Simulation summary

crystal	symmetry	functional	result	lab value
C₇H₄BrNO	P2₁	HSE06+D3	a-axis length 3.904 Å; lattice parameter b 9.560 Å; unit-cell edge length c 9.107 Å; mass per unit volume 1.959 g/cm³; mean distance to the closest neighbouring atom 1.231 Å; cell angle beta (conventional cell) 98.98 degrees	a = 3.826, b = 9.615, c = 8.996 Å (single crystal, 100 K, single-crystal diffraction, on the paper's own axes)
LaBi	P4/mmm	r2SCAN	a-axis length 4.297 Å; unit-cell edge length c 3.509 Å; mass per unit volume 8.915 g/cm³; mean distance to the closest neighbouring atom 3.509 Å; shortest bond length from Bi to its first coordination sphere 3.509 Å; maximum distance from Bi to its first-shell neighbors 3.509 Å	-
rhombohedral TbOF	-	PBEsol	a-axis length 3.800 Å; unit-cell edge length c 19.10 Å; mass per unit volume 8.089 g/cm³; mean distance to the closest neighbouring atom 2.322 Å	a = 3.841, c = 19.15 Å (rhombohedral); TbOF (phase not stated): density 7.89 g/cm³
NbZr₃Se₆Te₂	P3m1	r²SCAN+D3(BJ)	a-axis length 3.689 Å; unit-cell edge length c 26.41 Å; mass per unit volume 5.846 g/cm³; mean distance to the closest neighbouring atom 2.712 Å	-